First-principles data

[r2SCAN+rVV10] trigonal lead bismuth sulfide Pb2Bi2S5 (P-3m1), P-3m1 order with 0% unlike pairs (remark: doubtful: it includes the strain energy of another functional's geometry): energy relative to the P-3m1 ordering with 29% unlike pairs = 163.6 meV atom⁻¹
[HSE06] tetragonal copper bismuth oxide Cu3BiO4 (I-42m): highest spin magnetic moment among all atomic sites = 0.615 Bohr magnetons
[r²SCAN] trigonal sodium calcium lanthanum bromide NaCaLaBr6 (P3): mean atomic volume = 28.2 Å³/atom
[SCAN] hexagonal cobalt boride Co2B (P6_3/mmc) (remark: doubtful: it includes the strain energy of another functional's geometry): E_f = -0.01 eV atom⁻¹
[PBEsol] rhombohedral sodium mercury tin chloride Na2HgSnCl6 (R3): electron band mass = 0.71 m0
[rev-vdW-DF2] trigonal manganese gallium sulfide Mn2Ga2S5 (P-3m1), no spin: mean atomic volume = 17.4 Å³/atom
[HSE06] wurtzite GaP, +1.5% shear strain between [1-100] and [0001]: calculated smallest direct gap = 2.164 eV, orientationally averaged effective hole mass (harmonic average) = 0.283 m0, total energy per atom referenced to zero strain = 0.666 meV atom⁻¹, tangential stress = 0.704 GPa [experiment: GaP (P63mc): band gap 2.19 eV (nanostructure, film, 10 K, photoluminescence excitation); unstrained GaP (zincblende, F-43m): hole mass 0.5 m_e (300 K)]
[r²SCAN] tetragonal cadmium aluminum oxide CdAl2O4 (P-42m), on the lattice of CdGa2O4: Voigt–Reuss–Hill shear modulus = 45.72 GPa, Hill Young's modulus EH = 116.8 GPa, elastic stiffness constant C11 = 125.8 GPa, elastic stiffness constant C12 = 81.39 GPa, elastic stiffness constant C13 = 56.06 GPa
[HSE06+D3(BJ)] orthorhombic GaAl2PAs2 (Imm2): calculated smallest direct gap = 2.433 eV
[PET-OMat-S (machine-learned potential)] InAl5As5Sb (Cm), +0.8% uniaxial strain along [010]: mean atomic volume = 25.6 Å³/atom
[HSE06] tetragonal Fe3TlCd2 intermetallic (P4/mmm): calculated band-gap energy = 0.00 eV
[TASK] NaNCO (R3m), +1.2% biaxial strain in the (0001) plane: orientationally averaged effective hole mass (harmonic average) = 1.933 m0
[r²SCAN] tetragonal copper manganese hafnium sulfide Cu2MnHfS4 (I-42m), -1% biaxial strain in the (010) plane: orientationally averaged effective hole mass (harmonic average) = 1.416 m0, highest spin magnetic moment among all atomic sites = 4.265 Bohr magnetons, total energy per atom referenced to zero strain = 1.359 meV atom⁻¹, average in-plane stress (σxx + σyy)/2 (tensile > 0) = -1.078 GPa
[N12] triclinic C16H10CdN4O2 (P-1) (remark: doubtful): electron band mass = 8.09 m0
[LDA] tetragonal sodium aluminum fluoride Na3AlF6 (I4/mmm), at 20 GPa: electron band mass = 0.59 m0
[r²SCAN] orthorhombic BaCa2Ga4 intermetallic (Immm): mean atomic volume = 27.9 Å³/atom